Computed values

B1 zirconium(III) nitride by GGA-PBE → bulk modulus 250 GPa [measured: bulk modulus = 216 GPa (single crystal, from measured single-crystal elastic constants)]
cubic Al3InN4 (space group #215), pressurized to 1.5 GPa by GGA-PBE → volume 12 Å³/atom
SnSi4C5 (space group R3m), -1.6% uniaxial strain along [0001] by GGA-PBE → volume 11 Å³/atom
tetragonal TiWCoAl5 (space group #123) by GGA-PBE → volume 15 Å³/atom